First-principles data

When RbClO3 (R3m) is calculated with rev-vdW-DF2 (remark: without LO-TO splitting), the highest phonon wavenumber at q = 0 (without LO–TO splitting) is 877 cm^-1.
Experimentally, MgAl2O4 (Fd-3m) has a = 8.102 Å (spinel). When MgAl2O4 spinel (Fd-3m) is calculated with rVV10, the unit cell dimension a is 8.184 angstrom.
In the lab, ZnGa2Se4 (I-4) shows a band gap of 2.2 eV (defect chalcopyrite, 298 K, approximate). When defect chalcopyrite ZnGa2Se4 (I-4) (on the r2SCAN structure) is calculated with PBE0, the calculated lowest direct bandgap is 3.15 eV.
Experiment gives MgCO3 (R-3c) a volume of 9.30 Å³/atom (diffraction). When calcite-type MgCO3 is calculated with DFT-r2SCAN, the cell volume per atom is 9.3 A^3/atom.
When FeNbSb half-Heusler is calculated with AM05, the bulk modulus B0 is 184 GPa.
We ran DFT (LDA) on orthorhombic TiYO3 and found that its polycrystalline shear modulus G is 86.1 GPa, its effective isotropic Young modulus Y is 228 GPa, its Poisson coefficient ν in the isotropic approximation is 0.323, its C11 is 346 GPa, its C12 is 154 GPa and its C13 is 188 GPa.
When Ti5Si3 (P63/mcm) is measured, the formation enthalpy is -138.5 kcal/mol (298 K). When Ti5Si3 (P63/mcm) is calculated with PET-MAD (a learned potential that was trained on r²SCAN), at its own relaxed structure and not DFT's, the formation energy from the elements is -0.81 eV/atom.
In experiments on VCo3 (P6/mmm), the volume is 11.21 Å³/atom (diffraction). When VCo3 (P63/mmc) is calculated with RPBE, the cell volume per atom is 11.3 A^3/atom.